DFT results

Crystal	Space group	System	lab value	Method	Remark	Result
AuAgNi2In2	P-6m2	-	-	PBE	-	cell volume per atom 17 Å³ per atom
ordered Ba0.5Sr0.5ZrO3	P4/mmm	-	-	rigid-ion Morse (force field)	-	cell volume per atom 15 Å³ per atom
PtNiSi	P3m1	-	-	vdW-DF-C09	-	average DOS within approximately ±0.2 eV of the Fermi level 0.430 states/eV per atom
Mg6Zn2PN	P4/mmm	-	-	PBE	-	bulk modulus K 51 GPa
TlBiSeTe	R3m	-2% biaxial strain in the (0001) plane	-	r2SCAN	-	cell volume per atom 32 Å³ per atom
ordered Al0.5Ga0.5P0.75As0.25	Pm	-	-	GLLB-SC	doubtful	average electron effective mass 0.31 m₀
GeSc2Se2Te2	I-4m2	-	-	LDA	-	formation energy per atom -1.0 eV per atom
MgYGaO4	I4mm	-	-	PBEsol	-	calculated minimum direct band gap 3.435 eV
RuAl	Pm-3m	on the lattice of NiAl	-	PBE	doubtful	Fermi velocity averaged over the Fermi surface 6.328 10⁵ m/s
ordered CdS0.5Te0.5	P3m1	+1.5% biaxial strain in the (0001) plane	-	Stillinger-Weber (force field)	-	frequency of the lowest Γ-point optical mode (negative values denote imaginary frequencies) 71.76 cm⁻¹
ordered Mg0.5Cd0.5Te	P3m1	-1.5% uniaxial strain along [11-20]	-	PBE0@PBE	-	calculated band gap 2.9 eV
AlB5N6	R3	at 4 GPa	-	GFN1-xTB (tight binding)	doubtful	average electron effective mass 2.21 m₀
ordered In0.5Al0.5Sb	P-4m2	on the lattice of GaAlSb2	-	PBE	-	G_VRH 24.05 GPa; polycrystalline Young's modulus (Hill) 64.29 GPa; single-crystal elastic constant C11 104.0 GPa; single-crystal elastic constant C12 38.87 GPa; single-crystal elastic constant C13 54.93 GPa
SnMoSe4	P2/m	-	-	r2SCAN+rVV10	-	theoretical density 6.177 g/cc; mean NN distance 2.572 Å; a-axis length 5.850 Å; unit-cell edge length b 3.594 Å; c-axis length 6.789 Å; lattice parameter β (conventional cell) 92.09 deg
NdSn2Pb	P4/mmm	-	-	LAK	doubtful	Fermi velocity averaged over the Fermi surface 2.911 10⁵ m/s
Pt2Mo-type VNi2	-	at 1.5 GPa	VNi2 (Immm) at ambient pressure: volume 11.57 Å³/atom (diffraction)	PET-OMAD-S (machine-learned potential)	-	cell volume per atom 11 Å³ per atom
CuInSe2	P-4m2	+1% uniaxial strain along [001]	unstrained CuInSe2 (I-42d): volume 24.29 Å³/atom (diffraction)	optB88-vdW	-	cell volume per atom 26 Å³ per atom
ordered Hf0.5Ti0.5SiO4	Pmmm	-4.5% biaxial strain in the (010) plane	-	r2SCANh	-	calculated minimum direct band gap 2.662 eV
AlNbO4	Cmmm	-	-	PBE	-	cell volume per atom 11 Å³ per atom
Ag3Cu2NiSn2	Pmm2	-1.5% biaxial strain in the (001) plane	-	r2SCAN	doubtful	shortest Cu nearest-neighbour distance 2.637 Å; longest Cu–X distance (X = first-shell neighbor) 3.118 Å
Ca3SnI8	P3m1	-	-	vdW-DF-cx	-	calculated minimum direct band gap 2.225 eV
Ge2SiN4	Pm	+3% biaxial strain in the (001) plane	-	PBEsol	-	average of the two in-plane principal stresses (tension taken as positive) 10.51 GPa
In3AlO6	R3	-	-	PBEsol0	-	calculated band gap 4.0 eV
Tl2Pb2FeO6	I4/mmm	-	-	r2SCAN	-	magnetic moment 0.3 Bohr magnetons per atom